DFT results

Formula	Symmetry	System	Functional	Remark	Result	experimental value
GeHf	P63/mmc	initially NiAs-type	HSE12s	-	computed energy band gap 0.00 eV	GeHf (Pnma): band gap 0 eV (metallic, no gap)
Ca6S6Se2Zr	Fm-3m	-	hybrid DFT (HSE06)	-	computed smallest valence-to-conduction band gap at the same k-point 3.072 eV	-
H6Mg2Sr	P-31m	biaxially strained by -1.5% in the (11-20) plane	hybrid DFT (HSE06)	-	strain perpendicular to the (11-20) plane 1.099 %	-
half-Heusler GeIrTa	-	-	rev-vdW-DF2	-	min. optical phonon freq. at Γ (imag. as negative) 177.3 cm^-1	-
Al7P4Sb3	R3m	-	hybrid DFT (HSE06)	-	computed smallest valence-to-conduction band gap at the same k-point 1.125 eV	-
BrHgIn	F-43m	-	DFT (r2SCAN)	without LO-TO splitting	ω_max(Γ) 63 cm^-1	-
GaRuZn2	P63/mmc	-	DFT (PBEsol)	-	average volume per atom 15.0 Å³ per atom	-
I3In2Na	Immm	-	BLYP	-	E_form -0.92 eV atom⁻¹	-